α-quartz germanium dioxide / HSE06 / calculated direct band gap: 5.58 eV / theoretical density: 4.11 g/cm^3 / decomposition energy ΔE_d (compound minus competing phases): 11 meV/atom [experiment: band gap 6.6 eV (hexagonal, quartz type), density 4.25 g/cm³ (hexagonal, 298 K)]
kesterite Ag2ZnSiS4 / HSE06 / calculated direct band gap: 2.98 eV [experiment: Ag2ZnSiS4 (Pc): optical gap 3.28 eV (at an unstated temperature, by diffuse reflectance spectroscopy)]
Ti2SnO6 (#162) / B3LYP / calculated direct band gap: 4.18 eV / calculated energy gap including spin-orbit interaction: 3.70 eV / theoretical density: 5.23 g/cm^3 / decomposition energy ΔE_d (compound minus competing phases): 72 meV/atom
Mg2HgTe3 (#44) / HSEsol / calculated direct band gap: 2.02 eV / calculated energy gap including spin-orbit interaction: 1.74 eV / theoretical density: 5.25 g/cm^3 / decomposition energy ΔE_d (compound minus competing phases): 10 meV/atom